DFT results

Nb2NiAs (P21/m), (010) surface, 3.6 Å film by PBEsol -> workfunction 4.21 eV
monoclinic NbCrS₅ (P2₁/m), two-dimensional crystal, N = 2 layers by HISS (remark: doubtful: the differences between the cells may be largely numerical noise or rounding) -> workfunction 5.63 eV
ScAlGe, film, in (100) orientation,, film thickness ~8 Å, plane indexed on the ordered lattice by PBEsol -> workfunction 3.32 eV
tetragonal Ta₂VSi₂ (P4/mbm), (100) face, slab thickness = 6.4 Å by N12 -> workfunction 4.16 eV
trigonal FeCo₅Pd₂ (P3m1), (112̄0) face, slab thickness = 6.4 Å by r2SCAN -> workfunction 4.44 eV
Au₃Cu₂, film, in (001) orientation,, ~13 Å slab cut parallel to {111} of the tetragonal parent structure, with Ag occupying the outermost Au sites by r2SCAN -> workfunction 4.07 eV
4H(a)-TaSe₂, two-dimensional crystal, N = 2 layers by rVV10 -> workfunction 5.54 eV; vs expt.: TaSe2 (P63/mmc): work function 5.5 eV (film, 4 layers, in-situ ultraviolet photoemission)
monoclinic Ag₅Sn (C2/m), (100) face, slab thickness = 9.5 Å by HISS -> workfunction 4.51 eV
trigonal Fe₂Te (P3̄m1), two-dimensional crystal, N = 2 layers by r²SCAN+SOC (remark: doubtful) -> workfunction 3.99 eV
rhombohedral PtAg₂Cu₃ (R3m), (112̄0) face, slab thickness = 8.1 Å by r2SCAN -> workfunction 4.41 eV
tetragonal Sr₈Ag (I4/mmm), (100) face, slab thickness = 20.5 Å by PBEsol -> workfunction 2.61 eV
rhombohedral Sc₂SbTe (R3m), (112̄0) face, slab thickness = 6.0 Å by PBEsol -> workfunction 3.92 eV
trigonal CuZnOS (P3m1), (112̄0) face, slab thickness = 8.3 Å by vdW-DF2 -> workfunction 6.08 eV
tetragonal Rb₂HgGeSe₄ (I4̄2m), (001) face, slab thickness = 17.3 Å by vdW-DF3-opt2 -> workfunction 5.35 eV
Cu5Al2Si (I4/mmm), (100) surface, 3.8 Å film by HSE06 -> workfunction 4.39 eV
tetragonal Cd₄FeOSe₄ (I4̄), (100) face, slab thickness = 18.1 Å by v2-sregTM -> workfunction 5.11 eV
orthorhombic Ti₅TaCo₆ (Cmmm), (010) face, slab thickness = 6.3 Å by r²SCAN+rVV10 (remark: doubtful) -> workfunction 4.26 eV
orthorhombic CaMg₅Cu₂ (Immm), (100) face, slab thickness = 10.2 Å by PBEsol -> workfunction 3.55 eV
Fe (R-3m), (0001) surface, 7.7 Å film by r2SCAN (remark: doubtful) -> workfunction 5.21 eV; vs expt.: Fe (phase not stated): work function 4.5 eV (value at 0 K)
Pd3CuGa2 (P4/mmm), (110) surface, 8.8 Å film by r2SCAN -> workfunction 4.80 eV
Ni8In (I4/mmm), (100) surface, 7.6 Å film by PBEsol -> workfunction 4.54 eV
W₄B₃, film, in (010) orientation,, approximately 8 Å thick by PBEsol -> workfunction 4.74 eV
Ir2CoZn, (110) film, about 8 Å thick, with Ni for the outermost Co by PBEsol -> workfunction 5.21 eV
tetragonal Zn₃Al (P4/mmm), (110) face, slab thickness = 11.8 Å by mBEEF (remark: doubtful) -> workfunction 4.60 eV